DFT results

orthorhombic MoAu3 (Pmmn, orthorhombic); HSE; calculated bandgap: 0.00 eV
1T-hafnium diselenide, at 3 GPa; LDA+SOC; calculated bandgap: 0.00 eV; vs experimental value: HfSe2 (CdI2-type layered hexagonal, P-3m1) at ambient pressure: band gap 1.22 eV (single crystal, 300 K, optical absorption)
tetragonal MnInSn (I4mm, tetragonal); r2SCAN+SOC; calculated bandgap: 0.00 eV
Ti4AuAsC2 (P-6m2), on the lattice of Ti4AuAsN2; HSE; calculated bandgap: 0.00 eV